r²SCAN gives the (100) face of MoNi8 (space group I4/mmm) (7.4 Å film) a density of electronic states g(E) within roughly 0.2 eV on either side of the Fermi level of 0.939 states/eV per atom, a spin polarization near the Fermi level of -56.74 % and a maximum spin magnetic moment on a single atom of 0.873 Bohr magnetons.
SCAN predicts that the In_Pt defect in fct CoPt (25% In) has a density of electronic states g(E) within roughly 0.4 eV on either side of the Fermi level of 0.605 states/eV per atom, a spin polarization near the Fermi level of -53.51 %, a net spin magnetisation per cell of 8.588 Bohr magnetons and a maximum spin magnetic moment on a single atom of 2.089 Bohr magnetons.
r²SCAN gives the neutral W_V defect (5-fold site) in W2V2S5Te3 (space group Pm) (24-atom cell, from the pure elements) (remark: doubtful: it includes the strain energy of another functional's geometry) a formation energy of 0.4 eV.
TPSS predicts that the Zn_Hg defect in Cd3HgS4 (space group P-43m) (1 in 4) has a calculated widest band gap in the vicinity of the Fermi level of 0.961 eV and a calculated E_gap (HOMO-LUMO) of 0.961 eV.
r²SCAN+SOC predicts that vanadium on the W site in B2 WMo (1 in 16) has an energy of substitution of -0.6 eV.
vdW-DF3-opt2 predicts that V6TeSe3 (space group Amm2) (remark: doubtful: it includes the strain energy of another functional's geometry) has a formation energy referenced to the I4/mmm phases of V3Te2 and V3Se2 of 4.908 meV atom⁻¹.
HSE predicts that the (100) surface of GaAl4PSb4 (space group Imm2) (4.3 Å film) has a valence band maximum below the vacuum level of 5.7 eV.
PBEsol+DMFT predicts that the Re_Mn defect (site 1 of 2) in Mn4AuC2As (space group P-6m2) (1 in 16) has a maximum long-time d-shell magnetic moment in the paramagnetic phase of 2.691 Bohr magnetons and a maximum equal-time d-shell moment of 3.073 Bohr magnetons.
HSE gives a neutral Te interstitial in Y8As3Te4Se (space group R-3m) (32-atom cell) a density of electronic states g(E) within roughly 0.4 eV on either side of the Fermi level of 0.274 states/eV per atom.
r²SCAN predicts that the Ba_K defect in Rb2KNbO4 (space group I-42m) (1 in 4) has a unit-cell parameter a of 5.653 Å, a c of 11.91 Å, a mean dopant-site bond length (CN = 4) of 2.640 Å and a per-atom volume change ΔV/V0 of 1.345 %.
Experimentally, undoped CuGaO2 (R-3m) has a band gap of 2.55 eV (powder, optical absorption). PBE0 gives the Pd_Cu defect in 3R-copper gallium oxide (14.3% Pd) (remark: doubtful) a calculated widest band gap in the vicinity of the Fermi level of 1.654 eV.
HSE06+D3 predicts that an isolated sheet of InSe2 (space group C2/m) (1 layer) has a CBM depth below vacuum of 4.6 eV.
DD-r²SCANH+SOC predicts that M-type lutetium tantalate has a calculated widest band gap in the vicinity of the Fermi level of 6.646 eV and a calculated E_gap (HOMO-LUMO) of 6.646 eV.
HSE predicts that the (100) surface of Na2Fe2OSe2 (space group I4/mmm) (4.0 Å film) (remark: doubtful) has a CBM depth below vacuum of 2.5 eV.
r²SCAN gives the (100) face of VNbO4 (space group Cmm2) (6.6 Å film) (remark: doubtful: it includes the strain energy of another functional's geometry) a γ_surf of 0.7 J/m².
GGA-PBEsol gives K2HfH6 (space group P-62m) (remark: without LO-TO splitting) a maximum zone-center phonon frequency (no LO-TO splitting) of 1406 cm⁻¹.